Benchmark for Tb3Cu4Ge4 (Immm)

Volume. Calculations give 17.53 Å³/atom with DFT (r2SCAN). Measurements give 17.64 Å³/atom (diffraction).